Computed values

Within PBE0@PBE, ordered W0.5Mo0.5S2 in No. 164 ((0001)-plane biaxial strain: -3%, cell clamped out of plane) is found to have a computed bandgap of 1.94 eV. Measurements on unstrained W0.5Mo0.5S2 (alloy, P63/mmc) find a band gap of 1.4 eV (photoluminescence at ambient conditions).
Within GGA-PBEsol, ReW2Nb in No. 99 (remark: doubtful) is found to have an average Fermi velocity of 4.546 10⁵ m/s.
Within PET-MAD-S 1.6 (machine-learned potential), Zr2CSn MAX phase (+0.8% [11-20] uniaxial strain) is found to have a mean atomic volume of 18.2 Å3/atom.
Within GGA-PBEsol, ordered HgSe0.25Te0.75 in No. 115 (remark: without LO-TO splitting) is found to have a highest-frequency Γ mode without LO–TO splitting of 148 cm^-1.
Within optB88-vdW, AlTc2 in No. 139 (-0.75% [001] uniaxial strain) is found to have a density of states N(E) averaged over approximately EF ± 0.2 eV of 0.575 states/eV per atom, an average Fermi velocity of 4.274 10⁵ m/s, an E_strain of 0.401 meV atom⁻¹ and a σ_uniaxial (tensile > 0) of -1.136 GPa.
SnTiBa2O6 in No. 38 was studied in GLLB-SC, where its electron band mass equals 0.44 mₑ.
Within WC, SbO2 in No. 141 (remark: doubtful: it includes the strain energy of another functional's geometry) is found to have a formation enthalpy of -1.20 eV atom⁻¹. In experiments on Sb2O4 (phase not stated), the formation enthalpy is -213 kcal/mol (298 K).
Within HSE06@PBE, Nb2TaK3O9 in No. 8 (under biaxial strain of -1% in the (100) plane) is found to have a computed lowest direct band-gap energy E_dir of 4.278 eV.
Within WC, Al4In2P3As3 in No. 8 is found to have a formation enthalpy of -0.41 eV atom⁻¹.
CoMnSr2O6 in No. 123 was studied in LDA, where its formation enthalpy equals -2.38 eV atom⁻¹.
Within PET-OMAD-S (machine-learned potential), ordered In0.75Ga0.25Te0.75Se0.25 in No. 71 is found to have a mean atomic volume of 26.9 Å3/atom.
Within PBE+D3(BJ), CSi3O8 in No. 65 is found to have a hole eff. mass (directional harmonic avg.) of 1.418 mₑ.
Within GGA-PBEsol, rutile-type CuF2 in No. 136 ((001)-plane biaxial strain: +2.4%, cell clamped out of plane) is found to have a density of states N(E) averaged over approximately EF ± 0.2 eV of 0.371 states/eV per atom, a spin polarisation in the vicinity of the Fermi level of -99.20 %, a maximum spin magnetic moment on a single atom of 0.728 μB, an E_strain of 6.378 meV atom⁻¹ and an average in-plane stress (tensile positive) of 3.429 GPa. In the lab, unstrained CuF2 (monoclinic distorted rutile, P21/c) shows an ordered moment of 0.75 μB (for Cu, neutron powder diffraction).
A two-dimensional (2D) nanosheet of InBr was studied in GGA-PBEsol, where its lowest ω_opt(Γ) (< 0 if imaginary) equals 30.55 cm^-1.
A two-dimensional (2D) nanosheet of ordered In0.5Ga0.5Se (strained +1.5% along both in-plane axes) was studied in r²SCAN (remark: without LO-TO splitting), where its highest-frequency Γ mode without LO–TO splitting equals 262 cm^-1.
Ag3Ni3Fe2 in No. 99 was studied in SevenNet-l3i5 (machine-learned potential) (remark: without LO-TO splitting), where its highest-frequency Γ mode without LO–TO splitting equals 287 cm^-1.